Simulation summary

LDA run on PbSnO2 (P4mm), two-dimensional structure, layer count 2 (remark: doubtful) finished: electron affinity χ = 2.38 eV
LDA run on FeGaCl6 (R3), two-dimensional structure, 1 ML (remark: doubtful: the cells may be in different spin or electronic states, so their differences needn't come from the stated change) finished: electron affinity χ = 6.75 eV
PW91 run on K4ZnPAs (R3m), (11-20) slab, 14.1 Å slab finished: electron affinity χ = 1.83 eV
optB86b-vdW run on CdSnTe2 (R-3m), (11-20) slab, 4.4 Å slab finished: electron affinity χ = 4.25 eV
GGA-PBEsol run on In2AlAs2Sb (P3m1), (11-20) slab, 6.5 Å slab finished: electron affinity χ = 4.66 eV
HSE run on CdHgTe2 (R3m), (11-20) surface, 9.2 Å film finished: electron affinity χ = 3.87 eV
GGA-PBEsol run on wurtzite GaP (P63mc), (11-20) surface, 7.8 Å film finished: electron affinity χ = 3.88 eV [measured: GaP (F-43m): electron affinity 3.8 eV]
revTPSS run on YScN2, (110) film, about 10 Å thick ({100} on the underlying cubic axes) finished: electron affinity χ = 2.97 eV
GGA-PBEsol run on TiO2(B), (100) slab, 17.6 Å slab finished: electron affinity χ = 4.79 eV [measured: TiO2 (phase not stated): electron affinity 4 eV]
GGA-PBE run on ordered Ge0.5Si0.5O2 (P21/c), (001) slab, 4.7 Å slab finished: electron affinity χ = 5.85 eV
HSE run on Cs2O (R-3m), (11-20) slab, 4.3 Å slab finished: electron affinity χ = 1.17 eV [measured: Cs2O (R-3m): electron affinity 0.6 eV (approximate)]
GGA-PBEsol run on ZrTeSe, sheet finished: electron affinity χ = 5.05 eV
r²SCAN run on AlAs, (110) thin film, around 12 angstroms thick, outermost arsenic swapped out for antimony finished: electron affinity χ = 4.23 eV
HSE run on rock salt BaS (Fm-3m), (110) slab, 6.7 Å slab finished: electron affinity χ = 1.98 eV [measured: BaS (cubic, Fm-3m): electron affinity 0.84 eV (800 K)]
HSE06@PBE run on Na4SnS4 (P-421c), (001) slab, 3.5 Å slab finished: electron affinity χ = 3.27 eV
GGA-PBEsol run on GaPN2O (Cm), (010) surface, 17.6 Å film finished: electron affinity χ = 4.30 eV
HSE run on ordered Sc0.5Al0.5N (P3m1), (11-20) slab, 6.7 Å slab finished: electron affinity χ = 1.82 eV
LDA run on MgSnO2 (P21/m), (010) slab, 5.3 Å slab finished: electron affinity χ = 3.35 eV
LDA run on 1T-SnSe2 (P-3m1), sheet, 1 layer finished: electron affinity χ = 5.46 eV [measured: SnSe2 (P-3m1): electron affinity 5.18 eV (n-type)]
GGA-PBEsol run on zinc blende InP (F-43m), (110) slab, 10.5 Å slab finished: electron affinity χ = 4.21 eV [measured: electron affinity 4.38 eV (single crystal, (110) face, photoelectric threshold minus gap)]
GGA-PBE run on orthorhombic tridymite (SiO2) (C2221), (110) surface, 13.2 Å film finished: electron affinity χ = 4.94 eV [measured: SiO2 (amorphous): electron affinity 0.9 eV (298 K)]
PBE+D3 run on γ-In2S3, two-dimensional structure, 1 ML finished: electron affinity χ = 5.83 eV
HSE06+D3(BJ) run on Ga6TeSe5, two-dimensional structure (remark: doubtful) finished: electron affinity χ = 3.41 eV
WC run on Ba2Sn (Pnma), (010) slab, 11.1 Å slab finished: electron affinity χ = 2.00 eV
GGA-PBEsol run on ordered CdS0.5Se0.5 (P3m1), (11-20) slab, 8.4 Å slab finished: electron affinity χ = 4.27 eV
r²SCAN run on cubic ZnS, (110) slab, 7.7 Å slab finished: electron affinity χ = 3.33 eV [measured: electron affinity 3.8 eV ((110) face, photoemission ionisation energy minus band gap)]
HSE06@PBE run on LiAgF4 (P21/c), (001) slab, 12.1 Å slab finished: electron affinity χ = 7.55 eV
optB88-vdW run on Y2ScAlO6, (11-20) film, about 8 Å thick, with Se for the outermost O finished: electron affinity χ = 4.55 eV
HSE06@PBE run on MgSn5O6 (Pmm2), two-dimensional structure, 1 ML (remark: doubtful) finished: electron affinity χ = 2.54 eV
rev-vdW-DF2 run on r-BN (R3m), two-dimensional structure, 1 ML finished: electron affinity χ = 1.58 eV [measured: BN (cubic, F-43m): electron affinity -0.3 eV]
r²SCAN run on InAlO3 (R3m), (11-20) slab, 9.7 Å slab finished: electron affinity χ = 4.00 eV
SCAN run on SnSi2 (I-4m2), (100) slab, H-passivated thin film, t = 8.3 Å finished: electron affinity χ = 3.66 eV